DFT results

compound & space group & case & experiment & method & remark & result \\
\hline
ZrHf$_2$S$_3$Se$_3$ & P3m1 & - & - & rVV10 & doubtful: the gap is so narrow that the bands may be inverted & mean electron effective mass 0.59 electron masses \\
Mg$_3$Pb$_3$Se$_5$Te & P3m1 & - & - & WC & - & calculated band gap 1.17 eV \\
Ga2AlBN4 & P3m1 & - & - & HSE06 & - & lowest optical phonon at the zone centre (negative if imaginary) 117.9 cm⁻¹ \\
Al$_3$GaSb$_3$As & R3m & - & - & r2SCAN & - & hole mass (harmonic mean over directions) 0.166 m_e \\
PtRuW$_2$ & P4/mmm & - & - & SOGGA & - & lowest optical phonon at the zone centre (negative if imaginary) 126.6 cm⁻¹ \\
LiInS$_2$ (lithium indium sulfide) & P$\bar{4}$m2 & - & LiInS2 (Pna21): volume = 22.43 Å³/atom (diffraction) & HSEsol & - & volume 22.0 Å³ per atom \\
MgSiO$_3$ (magnesium metasilicate) & C2/m & - & MgSiO3 (perovskite, Pnma): bulk modulus = 258 GPa (powder, isothermal, pressure derivative assumed 4, static compression) & rigid-ion Morse (force field) & - & bulk modulus 145 GPa \\
MgTiPd2 & Fm-3m & on the lattice of MgHfPd2 & - & BEEF-vdW & - & density of states within about 0.2 eV of the Fermi level 1.013 states/eV per atom; mean Fermi velocity 3.302 10⁵ m/s \\
Au$_3$Ni & P4/mmm & - & - & PET-OMat-S (machine-learned potential) & - & volume 16.1 Å³ per atom \\
K3RbCl4 & Cmmm & - & K0.75Rb0.25Cl (alloy, rock salt, Fm-3m): density = 2.218 g/cm³ (300 K, X-ray density) & r2SCAN & - & lattice constant a 9.026 Å; lattice constant b 12.76 Å; lattice constant c 4.506 Å; density 2.206 g/cm³; mean distance to the nearest neighbour 3.161 Å \\
ZrPtAl & P63/mmc & - & - & r2SCAN & without LO-TO splitting & highest zone-center phonon frequency 326 cm⁻¹ \\
Ba$_2$GeS$_4$ & Ama2 & - & - & MACE-MPA-0 (machine-learned potential) & - & formation energy -1.43 eV per atom \\
InY$_3$S & Pm$\bar{3}$m & - & - & optB86b-vdW & - & volume 26.9 Å³ per atom \\
Nb$_2$WTaC$_4$ & P3m1 & - & - & PET-OMat-S (machine-learned potential) & - & elastic constant C44 94.10 GPa; Poisson's ratio (Hill average) 0.299; longitudinal speed of sound in a polycrystal 6.612 km/s; transverse speed of sound in a polycrystal 3.541 km/s; elastic Debye temperature 523.2 K \\
MgCdVO4 & Cm & - & - & MACE-MPA-0 (machine-learned potential) & - & bulk modulus 110 GPa \\
HfCs$_2$Br$_2$I$_4$ & C2/m & - & - & HSE06 & - & volume 44.7 Å³ per atom \\
Cu$_2$ZrGe & P6$_3$/mmc & - & - & WC & - & calculated band gap 0.00 eV \\
Ca2SnTe3 & Immm & -1% uniaxial strain along [010] & - & r2SCAN & - & volume 32.5 Å³ per atom \\
Zn$_4$MgS$_5$ & I$\bar{4}$m2 & - & - & LDA & - & formation energy -1.01 eV per atom \\
AcCuSO6 & P312 & - & - & HSE06 & without LO-TO splitting & highest zone-center phonon frequency 799 cm⁻¹ \\
CsCl-type HfRu & - & - & - & r2SCAN & - & bulk modulus 211 GPa \\
ZnNaCs$_2$F$_6$ & Fm$\bar{3}$m & external pressure of 4 GPa & - & LDA & - & volume 14.3 Å³ per atom \\
Cd$_3$STe$_2$ & Imm2 & - & - & r2SCAN & - & volume 31.6 Å³ per atom \\
Sn$_2$Pb$_2$SSe$_3$ & Pmm2 & +0.75% strain applied along the [010] axis & - & PET-OMat-S (machine-learned potential) & without LO-TO splitting & highest zone-center phonon frequency 183 cm⁻¹ \\